Calculated properties

Calculations on BrINa2 (R-3m) with DFT (r2SCAN) yield a calculated minimum vertical band gap of 4.062 eV. Calculations on CSi6Sn (P-42m) (under biaxial strain of -1.2% in the (001) plane) with HSEsol (remark: doubtful: the gap is so narrow that the bands may be crossed or inverted) yield a calculated minimum vertical band gap of 0.403 eV. With hybrid DFT (HSE06), we obtain for Ga2Na2Se3Te (C2) a calculated minimum vertical band gap of 2.680 eV. With HISS+SOC, we obtain for Al4As3In2P3 (P3m1) a calculated minimum vertical band gap of 1.952 eV. With hybrid DFT (HSE06), we obtain for Na3S3SeV (R3m) a calculated minimum vertical band gap of 3.079 eV. Calculations on Ca3S4Sb2Te2 (R-3m) (under biaxial strain of -0.75% in the (0001) plane) with HSE06+D3(BJ) yield a calculated minimum vertical band gap of 1.477 eV, a total energy per atom referenced to zero strain of 0.948 meV/atom and a mean in-plane stress (negative in compression) of -0.825 GPa. Calculations on Cs3FO4Se (P-43m) (at the lattice parameters of Cs3TeO4F) with hybrid DFT (HSE06) yield a calculated minimum vertical band gap of 5.712 eV. With HSE12s, we obtain for ZrPtSSe3 (Pm) (on the lattice of TiPtSSe3) a calculated minimum vertical band gap of 0.871 eV. With RS-DDH+SOC, we obtain for TlBiTe2 (R3m) a calculated minimum vertical band gap of 0.228 eV. Calculations on Ag2Br4Pb (C2/m) (under biaxial strain of +1.5% in the (010) plane) with RS-DDH yield a calculated minimum vertical band gap of 4.253 eV. Calculations on SrSnP2O8 (C2/m) with DFT (PBEsol) yield a calculated minimum vertical band gap of 3.883 eV. With hybrid DFT (HSE06), we obtain for Al5P4Sb (I-4) a calculated minimum vertical band gap of 2.345 eV. Calculations on O6SeSnZn (P312) (at the lattice parameters of CdSnSeO6) with DFT (r2SCAN) yield a calculated minimum vertical band gap of 1.512 eV. With HISS+SOC, we obtain for Ba4PbO5 (I4) (+1% biaxial strain in the (001) plane) a calculated minimum vertical band gap of 4.128 eV. With DD-RSH-CAM, we obtain for fluorite cadmium fluoride (Fm-3m) a calculated minimum vertical band gap of 8.844 eV. Experimentally, CdF2 (Fm-3m) has a smallest direct gap of 8.4 eV. Calculations on BrCl2OV (C2/m) with GW (G0W0@r2SCAN) yield a calculated minimum vertical band gap of 2.577 eV. Calculations on Cs2GeSeTe (P2_1/m) with DD-RSH-CAM yield a calculated minimum vertical band gap of 2.226 eV. Calculations on K2NbAsO6 (Fm-3m) with GW (G0W0@r2SCAN) yield a calculated minimum vertical band gap of 3.712 eV. With r2SCAN+D3(BJ)-ATM, we obtain for AsNa2S4Sc (P2/m) a calculated minimum vertical band gap of 2.046 eV. With hybrid DFT (HSE06), we obtain for GeO4Ti (I-4m2) a calculated minimum vertical band gap of 4.328 eV. Calculations on AlAsInP (Pmm2) (uniaxially strained by +0.75% along [001]) with M05 yield a calculated minimum vertical band gap of 2.432 eV. Calculations on GeNa2SnTe4 (Fmm2) with r2SCAN+D3(BJ) yield a calculated minimum vertical band gap of 0.524 eV. With hybrid DFT (HSE06), we obtain for Hg2S3SeZn2 (P3m1) a calculated minimum vertical band gap of 0.782 eV. Calculations on C5Si2Sn (I-4) with DFT (r2SCAN) yield a calculated minimum vertical band gap of 1.212 eV. With hybrid DFT (HSE06), we obtain for Cd4MgTe5 (R3m) a calculated minimum vertical band gap of 1.718 eV. Calculations on Cs2ScAlTe4 (C2) (+1% biaxial strain in the (001) plane) with DD-r2SCANH yield a calculated minimum vertical band gap of 3.743 eV. Calculations on Al2As3In5P4 (R3m) (under biaxial strain of +0.8% in the (0001) plane) with mTASK yield a calculated minimum vertical band gap of 1.688 eV. With DFT (PBEsol), we obtain for vacancy-ordered double perovskite rubidium hexachloroplumbate (Fm-3m) (at the lattice parameters of Rb2PoCl6) a calculated minimum vertical band gap of 1.243 eV. With optB88-vdW, we obtain for silver aluminum sulfide (R-3m) a calculated minimum vertical band gap of 2.150 eV. In experiments on AgAlS2 (I-42d), the band gap is 3.13 eV (single crystal, room-temperature gap). With hybrid DFT (HSE06), we obtain for GeSi7 (P-4m2) (uniaxially strained by -1.5% along [001]) a calculated minimum vertical band gap of 1.062 eV. With hybrid DFT (HSE06), we obtain for silver aluminum selenide (P3m1) ([1-100] axis strained by +1.5%, remaining dimensions unchanged) a calculated minimum vertical band gap of 1.949 eV, a total energy per atom referenced to zero strain of 1.503 meV/atom and a uniaxial tensile stress (negative in compression) of 1.454 GPa. Experimentally, unstrained AgAlSe2 (chalcopyrite, I-42d) has a band gap of 2.55 eV. With LC-ωPBE, we obtain for wurtzite cadmium sulfide a calculated minimum vertical band gap of 7.059 eV. When CdS (P63mc) is measured, the band gap is 2.4 eV (bulk).